hcp cadmium
functional: PBE0, Reuss's bound, as under hydrostatic pressure
incompressibility: 48 GPa
measured: bulk modulus 46.7 GPa (hcp)

tetragonal InCsCl3 [I4/m]
functional: MS2
volume per atom: 32.4 A^3/atom

tetragonal AuCsI3 perovskite
functional: PBE+D3
a: 8.230 Å
c lattice constant: 12.016 Å
measured: a = 8.284, c = 12.092 Å (297 K, diffraction)

monoclinic CaTe2O5 [P21/c]
functional: HSE06+D3
E_form: -1.68 eV/atom

fluorite terbium dioxide [Fm-3m], 4f electrons not frozen in the core
functional: r²SCANh
a: 5.232 Å
measured: a = 5.21 Å (CaF2 type (C1))

β-magnesium molybdate [C2/m]
functional: GGA-PBE
calculated smallest valence-to-conduction band separation at the same k-point: 3.73 eV
measured: optical gap 4.97 eV (the energy at which the edge's Urbach tails converge, from 100 to 500 K, by optical absorption, on a single crystal)

rock-salt gadolinium nitride
functional: r²SCAN+D4
E_form: -1.86 eV/atom
measured: formation enthalpy -331 kJ/mol (rock salt)

hexagonal titanium silicon carbide [P63/mmc]
functional: revTPSS
a: 3.056 Å
c lattice constant: 17.632 Å
measured: a = 3.067 Å

perovskite gadolinium manganite
functional: r²SCAN0
volume per atom: 11.5 A^3/atom
measured: volume 11.59 Å³/atom (diffraction)

millerite (NiS) [R3m]
functional: GGA-PBEsol
volume per atom: 13.2 A^3/atom
measured: volume 13.96 Å³/atom (diffraction)

orthorhombic VCuRb2S4 [Fddd], after r2SCAN+rVV10 structural relaxation
functional: QSGW
calculated band gap: 2.83 eV

K3B6O10Br [R3m]
functional: HSE
a: 10.109 Å
c lattice constant: 8.981 Å
measured: a = 10.115, c = 8.859 Å (single crystal)

α-sodium tetraborate [P-1]
functional: optB88-vdW
E_form: -2.54 eV/atom
measured: formation enthalpy -786.4 kcal/mol (β, triclinic)

orthorhombic CdTmCsTe3 [Cmcm]
functional: LAK
remark: 4f levels left out
calculated smallest valence-to-conduction band separation at the same k-point: 2.08 eV
measured: band gap 2.01 eV (orthorhombic)

UO2 [Fm-3m]
functional: GGA-PBEsol
G_iso: 97.3 GPa
isotropic Young's modulus: 255 GPa
ν_iso: 0.308
elastic tensor component C11: 398 GPa
elastic tensor component C12: 133 GPa
elastic tensor component C13: 133 GPa
measured: shear modulus 83 GPa (293 K), Young's modulus 220 GPa (300 K), Poisson's ratio 0.302 (cubic), C11 396 GPa (298 K, ultrasonic pulse), C12 121 GPa (single crystal, 300 K)

monoclinic Nb2K3AsSe11 [Cc], after r2SCAN+rVV10 structural relaxation
functional: G₀W₀@PBE
calculated smallest valence-to-conduction band separation at the same k-point: 2.16 eV

V5Ge3 [I4/mcm]
functional: revPBE+D3
total magnetic moment per atom: 0.00 μ_B/atom

bixbyite-type thallium(III) oxide
functional: rev-vdW-DF2
volume per atom: 15.3 A^3/atom
measured: volume 14.62 Å³/atom (diffraction)

alpha-AgGaO2 [R-3m]
functional: optB86b-vdW
G_iso: 46.3 GPa
isotropic Young's modulus: 126 GPa
ν_iso: 0.358
elastic tensor component C11: 237 GPa
elastic tensor component C12: 85.4 GPa
elastic tensor component C13: 75.7 GPa

rhombohedral bismuth triiodide [R-3], after r2SCAN+rVV10 structural relaxation
functional: r²SCANh
calculated band gap: 3.21 eV
measured: band gap 1.73 eV (hexagonal, 298 K)

orthorhombic Li2Mo2O11Se2 [Pmn21]
functional: HSE06+D3
E_form: -1.58 eV/atom

monoclinic Co2Na7O6 [C2/c]
functional: HSE
a: 14.524 Å
cell parameter along the b axis: 5.779 Å
c lattice constant: 10.600 Å
∠(a, c): 104.98 °

CuCrO2 [R-3m]
functional: RPBE
a: 3.016 Å
c lattice constant: 17.417 Å
measured: a = 2.971, c = 17.074 Å (powder, 295 K, XRD)

Ti5Ge3 [P63/mcm]
functional: GGA-PBE
total magnetic moment per atom: 0.00 μ_B/atom

triclinic NaCaB5O6(OH)6·5H2O [P-1]
functional: optB86b-vdW
incompressibility: 41 GPa

orthorhombic barium manganese fluoride [Cmc21]
functional: revPBE+D3, Reuss's bound, as under hydrostatic pressure
incompressibility: 47 GPa

tetragonal CuBaTeF [P4/nmm], at the r²SCAN equilibrium geometry
functional: B3LYP
calculated band gap: 2.35 eV
measured: band gap 2.3 eV (P4/nmm, 298 K, bulk)

rock-salt sodium iodide
functional: SCAN
remark: without LO-TO splitting
highest optical phonon frequency at Γ: 119 1/cm
measured: NaI (Fm-3m): highest zone-centre phonon 115 cm⁻¹ (film, far-infrared transmission)

zinc-blende mercury selenide, after r2SCAN+rVV10 structural relaxation
functional: RPA
E_form: -0.23 eV/atom
measured: formation enthalpy -58.6 kJ/mol (sphalerite)

orthorhombic barium zinc fluoride [Cmc21]
functional: AM05
volume per atom: 15.1 A^3/atom
measured: volume 14.79 Å³/atom (10 K, diffraction)

tetragonal CZTS [I-4]
functional: BEEF-vdW
a: 5.512 Å
c lattice constant: 11.007 Å
measured: a = 5.424, c = 10.861 Å (kesterite)

dolomite calcium magnesium carbonate [R-3]
functional: vdW-DF-cx
calculated smallest valence-to-conduction band separation at the same k-point: 5.50 eV